DFT results

- gray As [R-3m]: r2SCAN+rVV10 volume 21.9 Å³ per atom [measured: volume 21.53 Å³/atom (diffraction)]
- alpha-cristobalite-like CO2 [P41212], (001) surface, 9.9 Å film: HSE03 computed smallest direct gap 7.522 eV
- bismuthinite (Bi2S3) [Pnma], sheet, 1 layer: r2SCAN+D3(BJ) ionization potential 6.10 eV
- Cr1 Hf1 N2 W2 [P4mm, #99]: DFT-PBEsol density of states within about 0.2 eV of the Fermi level 0.348 states/eV per atom
- Ga1 Se1 [P63/mmc, #194], (10-10) surface, 13.3 Å film: DFT-PBE mean distance to the nearest neighbour 2.711 Å, distance between the film's outermost nuclei 12.06 Å, shortest distance between two atoms 2.649 Å
- Cs1 F6 Sb1 [R-3, #148], (11-20) surface, 11.3 Å film: r2SCAN+D3(BJ) (remark: doubtful: it includes the strain energy of another functional's geometry) surface energy 0.17 J/m²
- Ga3 Hg2 In1 Se8 [C2, #5]: DFT-PBE (remark: doubtful: it includes the strain energy of another functional's geometry) energy of mixing from HgIn2Se4 and HgGa2Se4 in the I-4 structure 4.068 meV/atom
- C2 Ta1 V1 [P4/mmm, #123]: r2SCAN+D3(BJ)-ATM density of states within about 0.4 eV of the Fermi level 0.491 states/eV per atom
- GaAlO3 [R32], Pb substituting for Ga, 1 in 8: DFT-PBEsol computed widest gap near the Fermi level 1.902 eV, computed gap between filled and empty levels 0.000 eV [measured: GaAlO3 (alloy, R-3c): band gap 6.45 eV (film, XPS energy-loss onset)]
- PbZr3O8 [Cmmm]: PBE0 computed band gap 3.70 eV
- WMoSe3Te [P3m1], neutral W-on-Te antisite, 24-atom cell, from the pure elements: r2SCAN+rVV10 defect formation energy 4.93 eV
- Ge3 O8 Si1 [C2, #5], Sb incorporated on the Ge sublattice (Sb_Ge) (site 2 of 2), 1 in 6: DFT-PBEsol substitution energy 2.37 eV
- CuPt-ordered InGaSb2 [R3m], (11-20) surface, 9.1 Å film: DFT-PBE surface energy 0.36 J/m²
- zinc-blende GaP [F-43m], (110) surface, 13.5 Å film: DFT-PBE electron affinity 4.35 eV [measured: electron affinity 3.74 eV ((110) face, photoemission ionisation energy less the band gap)]
- zabuyelite (Li2CO3), (0 0 1) surface, 5.6 Å film: optB88-vdW electron affinity 1.32 eV
- Mo1 Se8 W3 [Pmm2, #25], Br incorporated on the Se sublattice (Br_Se) (site 1 of 4), 1 in 16: PBE+D3(BJ) lattice constant a 3.273 Å, lattice constant b 12.79 Å, lattice constant c 5.669 Å, mean distance from the doped site to its 3 nearest neighbours 2.622 Å, change in volume per atom -0.365 %
- C1 Mo1 N1 Ta1 [P3m1, #156], W incorporated on the Ta sublattice (W_Ta) (next to 6 C), 1 in 8: DFT-PBE density of states within about 0.4 eV of the Fermi level 0.335 states/eV per atom
- GaScAl2N4 [Pm]: GW (G₀W₀@PBEsol) computed band gap 4.03 eV
- Sn1 Te2 Zn1 [R3m, #160], 2D slab, 2 layers: DFT (LDA) (remark: doubtful) electron affinity 4.09 eV
- AgNiSn2 [P-3m1], (10-10) surface, 14.3 Å film: DFT (LDA) work function 4.52 eV
- rocksalt PbS [Fm-3m, #225], (0 0 1) surface, 8.8 Å film: DFT (LDA) ionization potential 4.59 eV [measured: PbS (Fm-3m): ionisation energy 5 eV (photoemission threshold)]
- fluorite-type LaH2, neutral H self-interstitial (H_i), 48-atom cell: DFT-PBEsol density of states within about 0.4 eV of the Fermi level 0.290 states/eV per atom
- MgCd2Cl6 [P-31m], sheet, 1 layer: revPBE+D3(BJ) (remark: doubtful) hole mass (harmonic mean over directions) 1.566 m_e
- Ir2 Se3 [Pbcn, #60]: DFT-PBEsol energy of formation -0.27 eV per atom
- Cd1 Pb1 Te2 [R-3m, #166], I incorporated on the Te sublattice (I_Te), 1 in 14: DFT-PBE substitution energy -0.31 eV
- Au3 Cu2 Pd2 Si3 [P2/m, #10]: DFT-PBEsol volume 15.2 Å³ per atom
- Al1 In2 N6 Sc3 [C2/m, #12]: DFT-PBEsol (remark: doubtful: it includes the strain energy of another functional's geometry) energy of formation -1.14 eV per atom
- TiFeSb, (110) film, about 8 Å thick, with Sc for the outermost Ti: DFT-PBEsol mean distance to the nearest neighbour 2.476 Å, height between the outermost atoms 6.215 Å, distance from a replaced site to the nearest atom of the rest of the film 2.547 Å
- cristobalite-type BPO4 [I-4], Sn substituting for P, 1 in 5: DFT-r2SCAN net spin moment of the cell 1 μB, largest spin moment on one atom 0.149 μB
- Nb3B2 [P4/mbm], Ta substituting for Nb (6-fold site), 1 in 18: DFT-r2SCAN density of states within about 0.4 eV of the Fermi level 0.300 states/eV per atom
- Ge1 O8 Si3 [C2/m, #12]: PW91 (remark: doubtful: it includes the strain energy of another functional's geometry) energy of formation -2.42 eV per atom
- vacancy-ordered double perovskite Cs2MoCl6 [Fm-3m, #225], neutral Mo vacancy defect (Vac_Mo), 36-atom cell, from the pure elements: MACE-MPA-0 (machine-learned potential) defect formation energy 6.59 eV